Simulation summary

SevenNet-l3i5 (machine-learned potential) gives a sheet of TiOBr [Pmmn] (1 layer) (remark: doubtful: it includes the strain energy of another functional's geometry) a formation energy of -2.19 eV/atom. HSE03 predicts that Pb$_{In}$ (site 1 of 2) in trigonal Ga2 In1 N3 [P3m1] (1/6 substitution) (remark: doubtful) has a net spin moment of the cell of 0.500 μB and a largest spin moment on one atom of 0.084 μB. GFN1-xTB (tight binding) predicts that As substituting for Se (next to 3 Ti) in TiMoS2Se2 [P3m1] (1 in 8) (remark: doubtful: it relaxed to a cell whose proportions differ from the given one's by over 8%) has a density of states within about 0.4 eV of the Fermi level of 0.507 states/eV per atom. MS2 predicts that a neutral O interstitial in hexagonal ReB2 [P63/mmc] (54-atom cell) has a density of states within about 0.4 eV of the Fermi level of 0.202 states/eV per atom. r2SCAN meta-GGA predicts that trigonal Al2 Mg1 O6 Ti1 [P$\bar{3}$m1] has a calculated gap between filled and empty levels of 0.044 eV. DFT-LDA gives a sheet of ZrSnS4 [P2/m] (2 layers) an electron affinity of 6.63 eV. HSE06@PBE predicts that a 2D form of monoclinic Ga4 S1 Se3 [Cm] (thickness of 2 layers) (remark: doubtful) has an ionization potential of 5.90 eV. HSE06 hybrid DFT gives neutral P$_{i}$ in cubic Al1 In3 P4 [P$\bar{4}$3m] (supercell of 32 atoms) a calculated widest gap near the Fermi level of 0.888 eV, a calculated gap between filled and empty levels of 0.888 eV, a net spin moment of the cell of 1 μB and a largest spin moment on one atom of 0.247 μB. Measurements on Al1 In3 P4 (alloy, P63mc) find a band gap of 2.05 eV (nanostructure, 300 K, cathodoluminescence). revPBE predicts that trigonal Ga2 Pt9 Sn1 [P$\bar{3}$m1] has a density of states within about 0.4 eV of the Fermi level of 0.479 states/eV per atom. DFT (PBEsol) predicts that a tetragonal Br4 Pa1(101) slab [I4$_{1}$/amd] (11.8 Å thick) has a largest spin moment on one atom of 0.880 μB. DFT (PBE) predicts that monoclinic Ge3 Si7 [C2] has a calculated widest gap near the Fermi level of 0.637 eV and a calculated gap between filled and empty levels of 0.637 eV. Measurements on Si0.7Ge0.3 (alloy, amorphous) find an optical gap of 1.55 eV (film, hydrogenated (a-Si1-xGex:H), glow discharge). MACE-MPA-0 (machine-learned potential) predicts that Ba2ZrTiO6 [P4/mmm] has a volume of 14.2 Å³/atom. DFT (PBE) predicts that PbSbAsO6 [P312] has a volume of 14.7 Å³/atom. r2SCAN meta-GGA predicts that a (001) film of FeCo2 (about 8 Å thick ({0001} on the underlying hexagonal axes), with Ru for the outermost Fe) has a density of states within about 0.2 eV of the Fermi level of 0.866 states/eV per atom, a spin polarisation near the Fermi level of -41.36 % and a largest spin moment on one atom of 2.836 μB. MS2 predicts that Fe$_{Be}$ in hexagonal As1 Be1 Na1 [P6$_{3}$/mmc] (1/8 substitution) (remark: doubtful: it includes the strain energy of another functional's geometry) has a substitution energy of 1.74 eV. DFT (PBE) predicts that a trigonal C1 Ge1 Si2(11$\bar{2}$0) slab [P3m1] (3.5 Å thick) (remark: doubtful: the gap is so narrow that the bands may be crossed or inverted) has a calculated band gap of 0.04 eV. DFT (PBEsol) predicts that the (010) surface of Ag2GeS3 [Cmc21] (6.9 Å film) has an electron affinity of 4.43 eV. r2SCAN meta-GGA predicts that orthorhombic La1 O1 S1 [Cmce] has a volume of 19.6 Å³/atom. Experiment gives La1 O1 S1 (Cmce) a volume of 19.43 Å³/atom (diffraction). DFT (PBE) gives the (110) surface of rock-salt BaS [Fm-3m] (13.7 Å film) an electron affinity of 1.94 eV. Experimentally, BaS (cubic, Fm-3m) has an electron affinity of 0.84 eV (800 K). DFT (PBEsol) gives neutral Ga$_{Hf}$ (13-fold site) in hexagonal Fe1 Ga2 Hf6 [P$\bar{6}$2m] (supercell of 27 atoms) a density of states within about 0.4 eV of the Fermi level of 0.916 states/eV per atom. HSE06@PBE predicts that O$_{Cl}$ (site 2 of 4) in monoclinic Ba1 Cl2 F2 Mg1 [Cm] (1/8 substitution) (remark: doubtful) has a calculated widest gap near the Fermi level of 3.574 eV. DFT (PBEsol) gives a 2D form of rhombohedral Bi2 S1 Te2 [R3m] (1 monolayer) (remark: doubtful) an ionization potential of 5.31 eV. PET-MAD-S 1.6+D3(BJ) (machine-learned potential) gives cubic Al3 Ga1 Sb4 [P$\bar{4}$3m] a volume of 28.9 Å³/atom. rSCAN gives Zr$_{Sc}$ in trigonal Ge2 S5 Sc2 [P$\bar{3}$m1] (1/8 substitution) a calculated widest gap near the Fermi level of 0.993 eV and a calculated gap between filled and empty levels of 0.000 eV. r2SCAN meta-GGA gives the (010) surface of SnSi2Ge3 [Imm2] (12.1 Å film, hydrogen-capped) an electron affinity of 3.44 eV. DFT (PBEsol) predicts that an orthorhombic Ag1 Cu2 Sn1(100) slab [Pmn2$_{1}$] (6.7 Å thick) has a mean distance to the nearest neighbour of 2.669 Å, a distance between the film's outermost nuclei of 4.879 Å and a shortest distance between two atoms of 2.618 Å. PBE+D3 predicts that a 2D form of trigonal S1 Se1 Sn1 [P3m1] (thickness of 4 layers) (remark: doubtful) has an ionization potential of 6.49 eV. DFT (PBE) predicts that a neutral S vacancy in Ge4STe3 [Cm] (32-atom cell) has a calculated gap between filled and empty levels of 0.000 eV. DFT-LDA predicts that a trigonal B1 Ge2 V1(11$\bar{2}$0) slab [P3m1] (7.2 Å thick) has a work function of 4.65 eV. DFT (PBEsol) gives tetragonal Al2 Co1 [I4/mmm] a formation energy of -0.44 eV/atom. revPBE gives a rocksalt TlI(001) slab (14.2 Å thick) an electron affinity of 2.67 eV. When TlI (Cmcm) is measured, the electron affinity is 3 eV. DFT (PBEsol) gives monoclinic Al5 As6 Ga1 In1 P1 [Cm] an electron effective mass of 0.08 m_e.